Calculated properties

Compound	Space group	System	Method	Calculated band gap E_g [eV]	observed
ordered Mg0.5Zn0.5O	#65	+1.6% equibiaxial strain in (001), other strain components zero	DFT-PBE	1.92	Mg0.5Zn0.5O (alloy): band gap 4.5 eV (film)
Ge3Si3N8	P-6	-	LAK	4.03	-
defect chalcopyrite Ga2HgS4	-	-	HSE06@PBE	2.62	band gap 2.84 eV
ordered Hf0.5Ti0.5O2	#12	-	DFT-PBE	2.83	Hf0.5Ti0.5O2 (orthorhombic, Pbcn): optical gap 3.42 eV (nanostructure, nanocrystalline sputtered film, allowed indirect transition, optical transmission)
CdAs2SnS6	-	freestanding sheet	DFT-PBEsol	1.05	-
In2Sb2STe5	-	freestanding sheet, lattice fixed to that of Bi2Sb2STe5	HSE06@PBE	0.91	-
zinc-blende BeSe	-	[111] axis strained uniaxially by -3.6%	GW (G0W0 from LDA)	3.22	unstrained BeSe (adamantine, F-43m): band gap 4.3 eV (300 K)
MgPb2S2Se	#164	+2% (0001) biaxial strain	r2SCAN+rVV10	0.81	-